Simulation summary

At the r²SCAN+rVV10 level, Pb₂SiC₃ (P3m1, no. 156) shows a DOS within ~0.4 eV of EF of 0.116 states/eV per atom.
According to PET-MAD-S 1.6+D3(BJ) (machine-learned potential), Sn₃S₄Se₂ (C2/m, no. 12) (-4.5% strain along the [010] axis, no transverse cell relaxation) (remark: without LO-TO splitting) has a highest Γ-point phonon frequency of 347 cm-1.
According to GGA-PBEsol, CsNO₂ (Amm2, no. 38) has an electron effective mass m* of 2.46 m_0.
At the PET-MAD-S 1.6 (machine-learned potential) level, In₃GaTeSe₂S (Pm, no. 6) shows a heat of formation of -0.6 eV/atom.
According to rVV10, β-AuSe (uniaxial strain ε = +1% along [001]) has a cell volume per atom of 24 Å3/atom. Experiment gives unstrained AuSe (C2/m) a volume of 23.02 Å³/atom (diffraction).
At the HSE level, Ti₄ZnPd (Cmmm, no. 65) (remark: doubtful: the average over energy may be far from the value at the Fermi level itself, and can even change the other way) shows a DOS within ~0.2 eV of EF of 0.360 states/eV per atom.
At the MACE-MPA-0 (machine-learned potential) level, Cd₂SiO₄ (I4̄2d, no. 122) shows a softest optical mode frequency at q = 0 (negative if unstable) of 60.10 cm-1.
According to r²SCAN+D3(BJ), V₂Ti₂CN (Pm, no. 6) has a heat of formation of -1.0 eV/atom.
According to PET-MAD-S 1.6 (machine-learned potential), Ba₂Sr₂Li₃AgAs₄ (Imm2, no. 44) has a heat of formation of -1.1 eV/atom.
At the HSE level, CsNa₂P (R3m, no. 160) shows an electron effective mass m* of 0.16 m_0.
At the WC level, MgZrAuPd (F4̄3m, no. 216) shows a cell volume per atom of 18 Å3/atom.
At the GGA-PBEsol level, SrCu₂O₂ (I4₁/amd, no. 141) ((001)-plane biaxial strain: +1.5%, cell clamped out of plane) shows a strain-induced change in total energy of 2.513 meV atom⁻¹ and an average in-plane normal stress (+ tensile, − compressive) of 2.094 GPa.
At the r²SCAN level, spinel CdGa₂O₄ (Fd3̄m, no. 227) shows a static dielectric constant κ of 11.
At the r²SCAN level, In₂AlGaTe₄ (I4̄2m, no. 121) shows a heat of formation of -0.4 eV/atom.
At the HSEsol level, NbMoS₃Se (P3m1, no. 156) (uniaxial strain ε = +0.75% along [112̄0]) shows a DOS within ~0.2 eV of EF of 0.385 states/eV per atom.
According to GGA-PBEsol, Ca₃PbF₈ (Pm3̄m, no. 221) ((001)-plane biaxial strain: +1.6%, cell clamped out of plane) has a strain-induced change in total energy of 4.333 meV atom⁻¹ and an average in-plane normal stress (+ tensile, − compressive) of 2.942 GPa.